- NbS2 (R-3m): rVV10 (remark: without LO-TO splitting) ω_max(Γ) 376 cm^-1; vs experiment: NbS2 (3-layer polytype, R3m): highest zone-centre phonon 450 cm⁻¹ (Raman spectroscopy)
- SrBaSSe (R3m): PBEsol (remark: without LO-TO splitting) ω_max(Γ) 198 cm^-1
- HfTeCl2 (R3m): r²SCAN (remark: without LO-TO splitting) ω_max(Γ) 335 cm^-1
- CSi3 (P-6m2), +2.25% biaxial strain in the (0001) plane: MEAM (force field) (remark: without LO-TO splitting) ω_max(Γ) 829 cm^-1